According to VASP (r2SCAN), Si with Bi impurities at a level of 1×10¹⁵ atoms/cm³ (remark: the next with an even envelope) has an energy splitting to the next level of 27.0 meV.

According to r2SCAN+rVV10, monoclinic potassium hexachlorotellurate has a formation enthalpy of -1.52 eV per atom.

At the HSE06, with the vacuum from r2SCAN+rVV10 level, a TlPb2O2Br(0 0 1) slab (P4/nmm, tetragonal) shows a HSE06 ionisation potential (IP) of 3.30 eV and a HSE06 electron affinity of the most stable surface of 2.03 eV.

At the VASP (PBEsol with hybrid band edges) level, niobium-doped MoS2 with a dopant concentration of 10^15.3 cm⁻³, annealed at 650 °C after growth at 675 °C, an anion share of 0.6 and a hydrogen partial pressure of 10^−0.5 bar (remark: hydrogen from H2 or its compound with the anion, whichever gives it the lower chemical potential) shows a log₁₀ of the hole density in cm⁻³ of 15.20, an acceptor energy level of 0.177 eV, a log10 concentration at the solubility limit (at./cm³) of 20.21 and a dopant chemical potential relative to saturation of -1.43 eV.

At the DFT-r2SCAN level, the (11-21) surface of HfOsP (P-62m) shows a specific surface energy of 1.62 J/m2.

According to r2SCAN+rVV10, CsBaBi (P4/nmm, tetragonal) has a net spin moment of 0.00 Bohr magnetons per atom.

At the DFT-r2SCAN level, Ni2RhPd2 (I4mm, tetragonal) shows a V/N of 13.2 Å³/atom.

According to DD-r2SCANH with spin-orbit coupling, CuPO4 (C2/c, monoclinic) has a lowest direct band-to-band transition energy minus band gap in DD-r2SCANH of 0.00 eV.

At the DFT-PBE level, cubic barium disilicide shows a V/N of 25.6 Å³/atom. As measured, BaSi2 (P-3m1) has a volume of 25.20 Å³/atom (diffraction).

At the DFT code (PBEsol) level, GaAs: GaAs with 1 B and 2 H added, and 1 Ga removed, in charge state −2, structure 39d24c shows an energy change from the start of -0.03 eV.

According to DFT-HSE06, Pb3Mg4TiO12 (R3, rhombohedral) has a calculated electronic band gap of 2.73 eV.

At the r2SCAN+rVV10 level, SbTe3 (C2, monoclinic) shows a net spin moment of 0.00 Bohr magnetons per atom.